Task: estimate the r²SCAN+rVV10 result for LaAuBi2 in P4/nmm.
Answer: enthalpy of formation -0.7 eV atom⁻¹

Q: What does r²SCAN give for BaBe2Si2O7 in Pmn21?
A: The enthalpy of formation is -3.2 eV atom⁻¹.

Task: estimate the r²SCAN result for Ba4Pd3Si5 in Pmm2.
Answer: enthalpy of formation -0.6 eV atom⁻¹

Task: estimate the r²SCAN+rVV10 result for CuAu-type CuInS2.
Answer: enthalpy of formation -0.6 eV atom⁻¹
In experiments on CuInS2 (I-42d), the formation enthalpy is -222 kJ/mol (give or take 0.034, from 902 to 1,110 K, by Knudsen-cell mass spectrometry).

Q: What does r²SCAN give for Cd2SnO4 in Pbam?
A: The enthalpy of formation is -1.5 eV atom⁻¹.

Task: estimate the r²SCAN+rVV10 result for NaCdP in P4/nmm.
Answer: enthalpy of formation -0.4 eV atom⁻¹

Task: estimate the r²SCAN result for K2ZrPd2 in P4/nmm.
Answer: enthalpy of formation -0.3 eV atom⁻¹

Q: What does rev-vdW-DF2 give for BiTeI in P3m1?
A: The enthalpy of formation is -0.4 eV atom⁻¹.
In the lab, it shows a formation enthalpy of -82.58 kJ/mol (298 K, EMF data of Aliev and Babanly 2008).

Q: What does r²SCAN give for Ti2V2AlC2N in P63/mmc?
A: The enthalpy of formation is -1.1 eV atom⁻¹.

Q: What does r²SCAN+U give for Li3CrF6 in R3?
A: The enthalpy of formation is -3.2 eV atom⁻¹.

Task: estimate the rev-vdW-DF2 result for TaSiAs in P4/nmm.
Answer: enthalpy of formation -0.5 eV atom⁻¹

Task: estimate the r²SCAN result for Ta2WRu in Fm-3m.
Answer: enthalpy of formation -0.3 eV atom⁻¹

Task: estimate the r²SCAN result for ScMgP8 in P-1.
Answer: enthalpy of formation -0.5 eV atom⁻¹

Task: estimate the r²SCAN result for TaWRh2Si2 in P21/m.
Answer: enthalpy of formation -0.7 eV atom⁻¹

Task: estimate the r²SCAN+rVV10 result for Pb3O2(CO3) in P21/m.
Answer: enthalpy of formation -1.4 eV atom⁻¹
Experiment gives Pb3O2(CO3) (Pnma) a formation enthalpy of -273 kcal/mol (298 K).

Q: What does r²SCAN+rVV10 give for CaNbVO6 in Cm?
A: The enthalpy of formation is -3.0 eV atom⁻¹.